Computed values

formula	space group	case	functional	remark	result	measured
α-Br3Ti	-	-	PBE+D3(BJ)	-	atomic volume 26.5 Å^3/atom	volume 28.21 Å³/atom (diffraction)
Bi2Te3	-	nanosheet	hybrid DFT (HSE06)	-	VBM depth below vacuum 5.80 eV	-
monoclinic In2Mg	C2/m	-	DFT (PBEsol)	-	a-axis lattice constant 10.29 Å; lattice parameter b 4.333 Å; c-axis lattice parameter 3.356 Å; mass per unit volume 5.956 g/cm3; mean distance to the closest neighbouring atom 3.174 Å; conventional-cell β 108.8 degrees	-
orthorhombic AlB2N3	Imm2	C_N (4-fold site), 1 out of 15	PBE0@PBE	doubtful	calculated maximum gap around the Fermi energy 2.514 eV	-
trigonal K2PPb2Sb	P3m1	(11-20) face, 6.7 Å thick film	DFT (LDA)	-	electron affinity 3.15 eV	-
Zr4Al2CN	P-3m1	H substituting for C, 1 in 4	DFT (PBEsol)	-	DOS within ~0.4 eV of E_F 0.465 states/eV per atom	-
monoclinic Al6TiW	C2/m	In_Al (next to 8 Al, 2 Ti and 2 W), 1 out of 18	BLYP	-	DOS within ~0.4 eV of E_F 0.303 states/eV per atom	-
orthorhombic Si4TaTi	Amm2	(010) face, 7.1 Å thick film	DFT (PBEsol)	-	γ_surf 2.02 J/m²	-